We ran r²SCAN on Ba2Bi2O7 (C2/m, No. 12) and found that its average of the 4 shortest interatomic distances from the Bi site is 2.021 Å.
When InSe (C2/m) is measured, the bulk modulus is 44 GPa (equation-of-state fit). We ran rVV10 on monoclinic indium monoselenide and found that its bulk modulus is 29 GPa.
When TaMo (Fd-3m, No. 227) is calculated with r2SCAN+SOC (remark: doubtful), the average Fermi velocity is 6.574 10⁵ m/s.
We ran PET-OMat-S (machine-learned potential) on In7GaAs4P4 (Pm) and found that its enthalpy of formation is -0.24 eV per atom.